Compound & Space group & Case & Theory & Remark & Result & measured \\
\hline
intermetallic TiMo (010) surface & #65 & 11.6 Å thick film & DFT (LDA) & - & work function Φ 5.06 eV & - \\
ordered GaSe0.5S0.5 & - & sheet & DFT-r2SCAN & doubtful & E_vac − E_VBM 6.16 eV & - \\
lanthanum palladium antimonide LaPd2Sb2 & #129 & - & DFT-r2SCAN & - & V/N 23.0 A^3/atom & - \\
As2Se3 & - & sheet & DFT-r2SCAN & - & EA 3.69 eV & - \\
Ga5P4Sb & I-4m2 & (100) surface, 7.9 Å film & DFT-PBEsol & - & E_vac − E_VBM 4.64 eV & - \\
gallium aluminum phosphide Ga2AlP3 & #119 & (100)-oriented surface, 3.9 Å thick film & HSE06@PBE & - & calculated band gap 2.77 eV & - \\
hafnium tungsten oxide HfWO4 & #65 & (010)-oriented surface, 7.0 Å thick film & PET-OMAD-S (machine-learned potential) & - & surface energy per unit area 1.04 J/m^2 & - \\
SnGe3 & Cm & neutral Sn-on-Ge antisite (site 2 of 9), 24-atom cell & DFT-PBEsol & - & mean radial displacement of the defect's first coordination shell (positive outward) 0.113 Å; largest displacement of a host atom 0.157 Å & - \\
In & I4/mmm & (101) surface, 13.5 Å film & DFT-PBE & - & calculated band gap 0.00 eV & bulk In (I4/mmm): band gap 0 eV (a metal, no gap) \\
t-ZrO2 (100) surface & - & 5.4 Å thick film & revPBE & - & EA 2.22 eV & ZrO2 (phase not stated): electron affinity 2.5 eV \\
intermetallic VCo3 & #139 & - & rev-vdW-DF2 & doubtful: it includes the strain energy of another functional's geometry & formation energy -0.15 eV per atom & - \\
ordered Ta0.375Nb0.625N & #6 & - & optB88-vdW & - & average DOS within approximately ±0.4 eV of the Fermi level 0.187 states/eV per atom & - \\
ordered Mg0.25Cd0.75S & #160 & point defect Au_Mg, 1 out of 4 & DFT-PBEsol & doubtful: the moment doesn't fit the electron count, so bands are partly filled on this k-mesh & M_tot per cell 0.736 μB; largest single-site spin moment (m_max) 0.190 μB & - \\
ordered PdGe0.5Si0.5 & #31 & - & DFT-PBE & doubtful: it includes the strain energy of another functional's geometry & formation energy -0.44 eV per atom & - \\
intermetallic Ti2Cd & #139 & point defect V_Ti[0], 27-atom host supercell & DFT-PBE & - & average DOS within approximately ±0.4 eV of the Fermi level 0.925 states/eV per atom & - \\
Ga3AlO6 & R3 & neutral Al vacancy, 40-atom cell & AM05 & - & M_tot per cell 3 μB; largest single-site spin moment (m_max) 0.326 μB & - \\
indium gallium aluminum telluride InGa2Al3Te6 & - & point defect V_Ga[0] in a sheet, 36-atom host supercell & DFT-PBE & doubtful & E_vac − E_VBM 5.22 eV & - \\
hafnium tin sulfide HfSn2S6 & #12 & - & HSE06@PBE & - & calculated direct gap E_g,dir 1.789 eV & - \\
aluminum nitride AlN & - & (001) film, t ≈ 10 Å, outermost Al atoms replaced with Sc & revPBE & - & EA 1.81 eV & - \\
ordered Ta0.5Nb0.5C & #187 & point defect Pb_Ta (site 1 of 2), 1 out of 9 & MACE-MPA-0 (machine-learned potential) & - & ΔE_sub 4.97 eV & - \\
gallium telluride Ga2Te5 & #87 & (100)-oriented surface, 11.8 Å thick film & HSE06@PBE & - & calculated direct gap E_g,dir 1.783 eV & Ga2Te5 (I4/m): smallest direct gap 1.36 eV (film, optical absorption corrected for scattering) \\
magnesium cadmium zinc oxide MgCd2Zn3O6 & #5 & - & DFT-PBE & - & conduction-band effective mass 0.13 m_0 & - \\
Zr3Si3N8 & #146 & - & DFT-PBE & - & m_h* (harmonic average over directions) 1.477 m_0 & - \\
bismuth iron oxide BiFeO3 & #161 & - & DFT-PBEsol & not the ground state & V/N 11.5 A^3/atom & volume 12.46 Å³/atom (298 K, diffraction) \\
ordered Hf0.6Zr0.4N & #12 & point defect V_Zr[0], 30-atom cell, chemical potentials of the pure elements & DFT-PBEsol & doubtful & formation enthalpy 3.08 eV & - \\
intermetallic CoCu & #187 & - & DFT-PBEsol & without LO-TO splitting & maximum zone-center phonon frequency (no LO-TO splitting) 286 cm⁻¹ & - \\
In2GaAl2Sb5 & Imm2 & (100) surface, 9.1 Å film & DFT-PBEsol & - & E_vac − E_VBM 4.64 eV & - \\
SnGeO4 & Cmmm & (010) surface, 6.6 Å film & DFT-PBEsol & - & EA 6.38 eV & - \\
ordered Si0.5Ge0.5 & #156 & point defect Sb_Si (site 3 of 6), 1 out of 18 & rVV10 & doubtful: it includes the strain energy of another functional's geometry & ΔE_sub 1.14 eV & - \\
ordered Hf0.25Ti0.75O2 & #10 & point defect Nb_Ti (site 1 of 2), 1 out of 6 & DFT-PBE & doubtful & M_tot per cell 0.000 μB; largest single-site spin moment (m_max) 0.000 μB & - \\
magnesium yttrium carbide MgY2C2 & #187 & (11-20)-oriented surface, 5.6 Å thick film & PET-OMat-S (machine-learned potential) & - & surface energy per unit area 0.99 J/m^2 & - \\
ordered In0.5Ga0.5N & #122 & - & DFT (LDA) & - & calculated direct gap E_g,dir 0.341 eV & In0.5Ga0.5N (alloy, wurtzite, P63mc): band gap 1.75 eV (film, 295 K, optical absorption) \\